At the PBE level, titanium phosphide (No. 194) shows a DOS within ~0.2 eV of E$_{F}$ of 0.359 states/eV per atom.
According to PBEsol, In$_{5}$Cu$_{6}$Ag (No. 156) (pressurized to 4 GPa) has a mean atomic volume of 16.5 Å³/atom.
At the PBE level, RuMgP$_{2}$ (No. 160) shows a lattice parameter along the a axis of 3.824 Å, a c of 19.71 Å, a calculated density of 3.738 g/cc and an average distance from each atom to its closest neighbor of 2.318 Å.
According to PBE, Ru4Rh (I4/mmm) has a ρ$_{0}$ × λ (∥ c) of 6.290 10⁻¹⁶ Ω m².
According to PBEsol, Cd$_{6}$Ca$_{2}$SiGe (No. 99) ([001] axis strained by -2.4%, remaining dimensions unchanged) has an applied uniaxial stress (σ > 0 for tension) of -2.679 GPa.
At the LDA level, InB3P4 (Amm2) shows a calculated energy gap of 0.00 eV.
According to PET-OMAD-S (machine-learned potential), InAlSc$_{6}$N$_{8}$ (No. 10) (+0.5% [010] uniaxial strain) has a mean atomic volume of 11.0 Å³/atom.
At the PBE level, VO2 (I4/mmm) shows a DOS within ~0.4 eV of E$_{F}$ of 0.406 states/eV per atom, an electron spin polarization in an energy window around E$_{F}$ of 67.73 % and a max. atomic spin moment m$_{s}$ of 0.764 Bohr magnetons.
According to PBEsol, Al$_{3}$ScCu$_{2}$O$_{8}$ (No. 166) has a calculated density of 4.533 g/cc, an average distance from each atom to its closest neighbor of 1.934 Å, a lattice parameter along the a axis of 5.713 Å, a c of 14.81 Å and an average distance from the Cu site to its 4 nearest neighbors of 1.978 Å.
According to PBEsol, WNb$_{3}$O$_{8}$ (No. 10) (-2% [010] uniaxial strain) has a mean atomic volume of 11.4 Å³/atom.
At the PET-OMat-S (machine-learned potential) level, ordered W$_{0.5}$Mo$_{0.5}$Co$_{3}$ (No. 187) (remark: without LO-TO splitting) shows a top zone-centre optical mode of 292 cm⁻¹.
At the Tersoff (force field) level, Ge3Si5 (P3m1) (+2.25% shear strain between [1-100] and [0001]) shows a ΔE vs. the undeformed cell of 1.642 meV atom⁻¹ and a shearing stress of 1.114 GPa.
At the PBE+D3(BJ) level, VCl3 (R-3) (at 6 GPa) shows a calculated energy gap of 0.00 eV. Experiment gives VCl3 (R-3) a band gap of 2.08 eV (film, 1 layer, 4.3 K, scanning tunnelling spectroscopy).
At the PBEsol level, PbBa$_{3}$O (No. 221) (at the lattice parameters of Sr$_{3}$PbO) shows an average distance from each atom to its closest neighbor of 2.769 Å and an average distance from the Ba site to its 2 nearest neighbors of 2.557 Å.
According to PBEsol, ZnHg$_{2}$PbTe$_{4}$ (No. 39) (remark: doubtful) has an electron band mass of 0.22 m_0.
At the PBEsol level, a sheet of SiV2MoO10 (+0.75% uniaxial strain in its plane, at right angles to a shortest lattice vector) shows an ionization potential (IP) of 8.30 eV.